Simulation summary

## Ru3Sn [Cmcm]
DFT-LDA results
volume: 14.8 Å³ per atom

## Ca2Cu2Al [Immm]
r2SCAN meta-GGA results
volume: 21.1 Å³ per atom

## TiTa3Os4Ir4Zn3Al [P-43m]
r2SCAN meta-GGA results
volume: 14.6 Å³ per atom

## BaSc4Ru2Sb [Cmcm], no spin
r2SCAN+rVV10 results
volume: 23.8 Å³ per atom

## ThMnNi4 [F-43m]
r2SCAN meta-GGA results
volume: 14.2 Å³ per atom

## ThNbN3 [Pnma]
HSE06 hybrid DFT results
volume: 12.9 Å³ per atom

## Ca15Sn16RuO48 [R3]
B3LYP results
volume: 13.7 Å³ per atom

## HfV11O30 [Pm]
r2SCAN+U results
volume: 12.8 Å³ per atom

## CsSc10Te12 [P21/m]
r2SCAN meta-GGA results
volume: 30.3 Å³ per atom

## BaSn(PO4)2 [C2/m]
r2SCAN meta-GGA results
volume: 14.2 Å³ per atom
expt.: volume 14.13 Å³/atom (293 K, diffraction)

## PaVO5 [Pba2]
r2SCAN meta-GGA results
volume: 13.6 Å³ per atom

## Al2(NH)(NH2)N [P21]
r2SCAN meta-GGA results
volume: 9.0 Å³ per atom